CrMoNb3N5 in #156, at 9 GPa
functional: DFT-LDA
theoretical band gap: 0.00 eV

Se in #152
functional: HSE
theoretical band gap: 1.07 eV
experiment: band gap = 1.74 eV (hexagonal, 300 K)

WMo3C4 in P63/mmc, -1.2% biaxial strain in the (0001) plane
functional: DFT-LDA
theoretical band gap: 0.00 eV

Al2NP in #160, +1.6% uniaxial strain along [1-100]
functional: GGA-PBEsol
theoretical band gap: 0.00 eV

GeSb2Se2Te2, sheet, -0.75% uniaxial strain along a shortest lattice vector
functional: HSE06@PBE
theoretical band gap: 0.87 eV

SnZrS2Se2 in #8, -1.2% biaxial strain in the (100) plane
functional: GGA-PBE
theoretical band gap: 0.00 eV

double perovskite Ba2MgWO6 in Fm-3m, -3% uniaxial strain along [001]
functional: PBE0@PBE
theoretical band gap: 5.19 eV

ZnNi2La in #194, -2.4% biaxial strain in the (0001) plane
functional: GGA-PBEsol
theoretical band gap: 0.00 eV

InAgS2 in #122, on the lattice of AgInSe2
functional: rev-vdW-DF2
remark: doubtful: the gap is so narrow that the bands may be crossed or inverted
theoretical band gap: 0.11 eV
experiment: unstrained InAgS2 (tetragonal chalcopyrite, I-42d): band gap = 1.87 eV

wurtzite ZnS in #186, started as wurtzite
functional: GW (G₀W₀@PBE)
theoretical band gap: 3.22 eV
experiment: band gap = 3.91 eV (2H, 2 K, gap at Gamma)

Al9CuAg2 in #123
functional: WC
theoretical band gap: 0.00 eV

ordered Ti0.5Zr0.5N in #123, at 8 GPa
functional: GGA-PBEsol
theoretical band gap: 0.00 eV

TiV2NbO8 in Cmmm, -1.5% uniaxial strain along [100]
functional: SCAN
theoretical band gap: 0.00 eV

Na2S in #194
functional: PBE0
theoretical band gap: 3.36 eV

InSc2BN4 in #10
functional: B3LYP
theoretical band gap: 1.70 eV

MgSiN2 in #156
functional: GW (G₀W₀@PBE)
theoretical band gap: 3.17 eV
experiment: MgSiN2 (wurtzite-type superstructure, orthorhombic, Pna21): band gap = 5.6 eV (powder, X-ray absorption and emission spectroscopy)